Computed values

AlInP2 (P-4m2) was studied in PET-OMat-S (machine-learned potential), where its energy of mixing from InP and AlP in the F-43m structure equals 10.59 meV/atom.
In the lab, CdZnSe2 (alloy, F-43m) shows a band gap of 2.1 eV (experimental value quoted from Adachi's 2009 compilation). Within HSE03, CdZnSe2 (P3m1) is found to have a calculated smallest direct gap of 1.601 eV.